PBEsol gives HgRb<sub>2</sub>F<sub>4</sub> (#139) (under 2 GPa pressure) an electron effective mass m* of 0.60 m_e.

HSE06 gives AlLaH<sub>6</sub> (#166) (+1% (0001) biaxial strain, out-of-plane dimension fixed) a theoretical smallest direct gap of 4.126 eV.

PBEsol gives Ag<sub>2</sub>PbO<sub>2</sub> (#141) an electron effective mass m* of 0.29 m_e.

SevenNet-0 (machine-learned potential) gives GaScO<sub>3</sub> (#12) a lowest zone-centre optic mode frequency (negative when imaginary) of 88.55 cm-1.

CHGNet 0.3.0 (machine-learned potential) gives AlTi<sub>4</sub>N<sub>3</sub> (#194) (+1.6% (0001) biaxial strain) a strain energy of 3.699 meV per atom and a mean in-plane normal stress in the tension-positive convention of 3.295 GPa.

r²SCAN gives WFe<sub>2</sub> (#194) (remark: doubtful: it includes the strain energy of another functional's geometry) a formation energy per atom of 0.18 eV/atom.

PBE gives AlGa<sub>7</sub>P<sub>3</sub>As<sub>5</sub> (#8) (remark: doubtful: it includes the strain energy of another functional's geometry) a formation energy per atom of -0.38 eV/atom.

PET-OMAD-S (machine-learned potential) gives Cu<sub>3</sub>PS<sub>4</sub> (#7) a volume of 17.3 Å^3/atom. Experiment gives Cu3PS4 (Pmn21) a volume of 17.52 Å³/atom (diffraction).